Computed values

SrV2PdSe8 (P-3, no. 147); r2SCAN+D3(BJ); enthalpy of formation -0.69 eV/atom
Na2BeGeSeS3 (P1, no. 1); PBEsol; effective mass of electrons 2.08 mₑ
HfNbRuZn (I4/mmm, no. 139); PET-MAD-S 1.6 (machine-learned potential) (remark: doubtful: it relaxed to a cell whose proportions differ from the given one's by over 8%); V/N 16.5 Å³ per atom
Sn2Bi2Te5 (P-3m1, no. 164); r2SCAN+rVV10; theoretical minimum vertical band gap 0.599 eV
antifluorite Na2Se (Fm-3m); LDA; V/N 24.5 Å³ per atom; vs measured: volume 26.31 Å³/atom (diffraction)
t-HfO2, (100) in-plane biaxial strain of -2.4%; r2SCAN (remark: without LO-TO splitting); maximum zone-center phonon frequency (no LO-TO splitting) 699 1/cm; vs measured: unstrained HfO2 (P21/c): highest zone-centre phonon 773 cm⁻¹ (Raman scattering)
Zn6SeSTe4 (I222), -1.6% biaxial strain in the (010) plane; PET-OMat-S+D3(BJ) (machine-learned potential); strain energy Es 4.041 meV/atom; average in-plane stress (σxx + σyy)/2 (tensile > 0) -1.816 GPa
CrVO4-type TlPO4; r2SCAN; V/N 13.1 Å³ per atom; vs measured: volume 12.73 Å³/atom (diffraction)
Ga3Al3Sb4As2 (P3m1, no. 156); r2SCAN; effective mass of electrons 0.12 mₑ
AlNbO4 (Cmmm, no. 65), (100) in-plane biaxial strain of +1%; MACE-MPA-0+D3(BJ) (machine-learned potential); strain energy Es 3.420 meV/atom; average in-plane stress (σxx + σyy)/2 (tensile > 0) 5.098 GPa
SrLiN (I4mm); PBEsol; enthalpy of formation -0.09 eV/atom
In3P2As (Pmn21, no. 31); r2SCAN; effective mass of electrons 0.05 mₑ
Pb2Cd2Se3Te (Pm, no. 6); M06-HF; theoretical minimum vertical band gap 6.414 eV
AuScS2 (R-3m, no. 166); PBEsol (remark: doubtful); effective mass of electrons 0.38 mₑ
CsZnP (P63/mmc, no. 194); PBEsol (remark: doubtful); εs 13.8
MoAu2 (Fd-3m); WC; theoretical band gap 0.00 eV
EuOH (R-3m, no. 166), under biaxial strain of -4.5% in the (0001) plane, other dimensions fixed; PBEsol; largest atomic spin magnetic moment 6.016 Bohr magnetons; strain energy Es 49.92 meV/atom; average in-plane stress (σxx + σyy)/2 (tensile > 0) -15.02 GPa
anatase TiO2 (I41/amd), +1% uniaxial strain along [110]; r2SCAN; V/N 11.5 Å³ per atom; vs measured: unstrained TiO2 (I41/amd): volume 11.35 Å³/atom (298 K, diffraction)
RhAsSe (P213), +1.5% biaxial strain in the (111) plane; PBEsol (remark: without LO-TO splitting); maximum zone-center phonon frequency (no LO-TO splitting) 271 1/cm
AlInGa2P3As (Cm, no. 8); PBEsol (remark: doubtful); orientationally averaged electronic relative permittivity εr,∞ 10.78; static refractive index n(0) averaged over directions 3.283
AlB2-type MgB2; RPA@r2SCAN; enthalpy of formation -0.18 eV/atom; vs measured: formation enthalpy -55.66 kJ/mol (calorimetry)
CsBaF3 (R3c, no. 161); PBEsol; V/N 24.3 Å³ per atom
HgZn4Te5 (I-4m2, no. 119); DD-r2SCANH; theoretical minimum vertical band gap 1.547 eV
Heusler Co2FeIn (Fm-3m); PBEsol; softest optical mode frequency at q = 0 (negative if unstable) 181.1 1/cm